DFT results

- Mo2Se3Te (P3m1): rev-vdW-DF2 theoretical lowest direct band-gap energy E_dir 1.051 eV [experiment: Mo2Se3Te (alloy, P63/mmc): optical gap = 1.42 eV (1 layer, photoluminescence peak)]
- cubic TaCuAgAl (#216): SCAN (remark: doubtful: it includes the strain energy of another functional's geometry) formation energy from the elements 0.18 eV/atom
- orthorhombic AlGaS2Se (#36), -1.6% biaxial strain in the (010) plane: PBEsol+D3(BJ) (remark: doubtful) me* 0.51 m₀
- SnTiSe4 (C2): r²SCAN+D3(BJ) formation energy from the elements -0.81 eV/atom
- orthorhombic perovskite BiInO3 (#33): DFT-PBEsol average volume per atom 14.0 Å^3/atom [experiment: volume = 13.99 Å³/atom (diffraction)]
- orthorhombic K4Li2AlGaP4 (#23), +1.5% biaxial strain in the (001) plane: mBEEF theoretical energy gap 2.06 eV
- PdAgGa2 (P4/mmm): DFT-PBEsol theoretical energy gap 0.00 eV
- GaAl3B2N6 (P3m1), at 10 GPa: GLLB-SC me* 0.43 m₀